BeCd3Te4 (I-42m, #121) | DFT-r2SCAN | cell volume per atom: 31.6 A^3/atom
KTlS (P3m1) | DFT (LDA) | E_f: -0.78 eV/atom
Nb5Ga (P2/m), +1.5% uniaxial strain along [100] | MACE-MPA-0 (machine-learned potential) | strain-induced change in total energy: 1.380 meV atom⁻¹ | uniaxial stress σ (positive in tension): 1.699 GPa
MoPtW2 (P4/mmm, #123) | DFT-PBEsol | lowest ω_opt(Γ) (< 0 if imaginary): 128.3 cm^-1 | phonon resistivity ρ_ph perpendicular to c at room temperature: 13.09 μΩ·cm | phonon-limited electrical resistivity ρ_c at room temperature: 14.10 μΩ·cm | electron-phonon coupling constant λ: 0.669 | electron MFP at room temperature: 4.930 nm
Zn6S3Se2Te (P31m) | Stillinger-Weber (force field) | Voigt–Reuss–Hill shear modulus: 34.54 GPa | E_VRH: 90.71 GPa | C11: 126.0 GPa | C12: 59.43 GPa | C13: 54.36 GPa | C33: 140.0 GPa
Pb3Se4Sn2Te (R3m, #160) | optB88-vdW | cell volume per atom: 30.0 A^3/atom
Ba3La4S9 (R3, #146) | DFT-PBEsol (remark: without LO-TO splitting) | highest phonon wavenumber at q = 0 (without LO–TO splitting): 334 cm^-1
CaMo2O8Pb (I-4, #82) | DFT-r2SCAN | crystal density: 5.610 g/cm^3 | mean nearest-neighbour distance: 1.903 Å | a-axis length: 5.347 Å | lattice constant c: 11.74 Å | average distance d_avg from Pb to the 8 nearest atoms: 2.586 Å | average distance d_avg from Ca to the 8 nearest atoms: 2.504 Å
AlGaN2Sc6 (Fm-3m, #225) | rMS-RPBEl | E_f: -1.06 eV/atom
AgNaS (Cmme, #67) | PBEsol+D3(BJ) (remark: doubtful: it relaxed to a cell whose proportions differ from the given one's by over 8%) | effective mass of electrons: 0.35 m_0
Fe2MnSi (Fm-3m, #225) | MACE-MPA-0 (machine-learned potential) (remark: without LO-TO splitting) | highest phonon wavenumber at q = 0 (without LO–TO splitting): 300 cm^-1
CrMg2O8S (Amm2, #38) | DFT-PBEsol (remark: doubtful) | direction-averaged hole mass m_h (harmonic mean): 1.900 m_0
bromellite (BeO), +1.8% shear strain between [0001] and [1-100] | DFT-PBEsol | lowest ω_opt(Γ) (< 0 if imaginary): 323.4 cm^-1 | direction-averaged lattice contribution to the thermal conductivity at room temperature: 360.9 W m-1 K-1 | basal-plane (⊥ c) lattice thermal conductivity at room temperature: 362.7 W m-1 K-1 | c-axis κ_lat at room temperature: 357.1 W m-1 K-1 | orientation-averaged phonon thermal conductivity at room temperature for isotopically pure material: 368.5 W m-1 K-1; vs expt.: unstrained BeO (P63mc): thermal conductivity = 2.5 W/(cm K) (approximate); unstrained BeO (bromellite, P63mc): thermal conductivity = 370 W/(m K) (in the basal plane); unstrained BeO (wurtzite, P63mc): thermal conductivity = 250 W/(m K) (ceramic)
GeNiPd5Si2 (Amm2, #38) | DFT-PBEsol (remark: without LO-TO splitting) | highest phonon wavenumber at q = 0 (without LO–TO splitting): 380 cm^-1
MoO3 (P63, #173), +2.4% biaxial strain in the (10-10) plane | DFT-r2SCAN | strain-induced change in total energy: 7.771 meV atom⁻¹ | mean in-plane stress σ_∥ (positive = tensile): 4.050 GPa
FrNaSe (P4/nmm, #129) | DFT-PBEsol | max. Γ phonon freq. (computed cell): 197.0 cm^-1
BeRbSb (P-6m2, #187) | DFT-HSE06 | calculated band gap E_g: 1.35 eV
Bi4CsMg4Rb3 (I4mm, #107) | DFT-HSE06 | calculated band gap E_g: 0.88 eV
FrScSe2 (P63/mmc, #194) | r²SCAN+D3(BJ) | calculated smallest direct gap: 2.203 eV
Nb5Zn (P-62m, #189) | OFR2 | cell volume per atom: 17.4 A^3/atom
Sc3AlN4 (Pm-3m), +4.5% biaxial strain in the (001) plane | HSE12s | calculated band gap E_g: 1.58 eV
F6HfMg (R-3, #148), on the lattice of MgTiF6 | DFT-HSE06 | calculated smallest direct gap: 10.05 eV
Rb2In2PbSn (P4mm) | MACE-MPA-0 (machine-learned potential) | C44: 5.85 GPa | ν_VRH: 0.271 | longitudinal acoustic velocity (polycrystalline average): 2.078 km/s | isotropic aggregate V_S: 1.164 km/s | θ_D from elastic constants: 114.6 K
CaMn2As2 (P-3m1), +1% biaxial strain in the (0001) plane | DFT-HSE06 (remark: not the ground state) | largest atomic spin magnetic moment: 4.602 Bohr magnetons | strain-induced change in total energy: 1.862 meV atom⁻¹ | mean in-plane stress σ_∥ (positive = tensile): 1.279 GPa
Al2InLi3Te6 (I-4, #82) | DFT-HSE06 | calculated smallest direct gap: 2.747 eV
ordered Zn0.5Hg0.5S (P3m1, #156) | SevenNet-l3i5+D3(BJ) (machine-learned potential) | Voigt–Reuss–Hill shear modulus: 17.41 GPa | E_VRH: 47.85 GPa | C11: 84.17 GPa | C12: 53.07 GPa | C13: 46.51 GPa | C33: 115.5 GPa
N2SiZn (R3m, #160) | DFT (LDA) | E_f: -0.82 eV/atom
chalcopyrite CuAlS2 (I-42d) | DFT-r2SCAN | cell volume per atom: 18.4 A^3/atom; vs expt.: volume = 18.57 Å³/atom (diffraction)
LaRh3Al2 (P6/mmm) | DFT-PBEsol | K_0: 150 GPa
ordered Mg0.5Hg1.5La (P4/mmm, #123) | DFT-HSE06 (remark: doubtful: it relaxed to a cell whose proportions differ from the given one's by over 8%) | E_f: -0.49 eV/atom
AlPt4Ti (Cmmm, #65), +1% biaxial strain in the (001) plane | EAM (force field) (remark: doubtful: it relaxed to a cell whose proportions differ from the given one's by over 8%) | cell volume per atom: 15.5 A^3/atom
C2CdMgN4 (R-3m, #166), 1 + 1 superlattice | vdW-DF | direction-averaged hole mass m_h (harmonic mean): 1.371 m_0 | Voigt–Reuss–Hill shear modulus: 24.54 GPa | E_VRH: 67.32 GPa | C11: 110.5 GPa | C12: 46.25 GPa | C13: 66.79 GPa